{"formula": "IrAlO4", "sg": "Pmmn", "xc": "LAK", "density of states within about 0.4 eV of the Fermi level [states/eV per atom]": 0.311}
{"formula": "hexagonal MnB₂", "sg": "P6/mmm", "xc": "mTASK", "density of states within about 0.4 eV of the Fermi level [states/eV per atom]": 0.087, "largest spin moment on one atom [μB]": 3.283, "measured": "ordered moment = 2.6 μB (for Mn, by neutron diffraction)"}